First-principles data

Within HSEsol, the titanium tin sulfide TiSn₃S₈ in No. 166 is found to have a theoretical energy band gap of 1.24 eV.
The (110) face of Au-In compound AuIn in No. 123 (slab thickness = 10.4 Å) was studied in WC, where its theoretical energy band gap equals 0.00 eV. Experiment gives bulk AuIn (phase not stated) a band gap of 0 eV (a metal, no gap).
Within PBEsol+D3, the (0001) face of beta-Si₃N₄ in No. 176 (slab thickness = 5.8 Å) is found to have a theoretical energy band gap of 2.24 eV. In experiments on bulk Si3N4 (amorphous), the band gap is 5.0 eV (approximate value).
Within HSE06, the (101̄0) face of indium nitride InN (slab thickness = 12.4 Å) is found to have a theoretical energy band gap of 0.83 eV. Measurements on bulk InN (wurtzite, P63mc) find a band gap of 0.7 eV (298 K, approximate).
The (112̄0) face of Pb2 S1 Te1 in No. 166 (slab thickness = 8.7 Å) was studied in r2SCAN, where its theoretical energy band gap equals 1.43 eV.
Within PBEsol0, Al4 As1 P3 in No. 38 is found to have a theoretical energy band gap of 2.62 eV.
The (11-20) surface of MgGeN2 in P3m1 (8.1 Å film) was studied in PBE+D3, where its theoretical energy band gap equals 0.71 eV. Experimentally, MgGeN2 (Pna21) has a band gap of 4.28 eV (film, optical transmittance).
The (110) face of theta-Al₂O₃ (slab thickness = 11.3 Å) was studied in HSE06@PBE, where its theoretical energy band gap equals 4.46 eV. Measurements on bulk Al2O3 (θ, C2/m) find a band gap of 7.4 eV.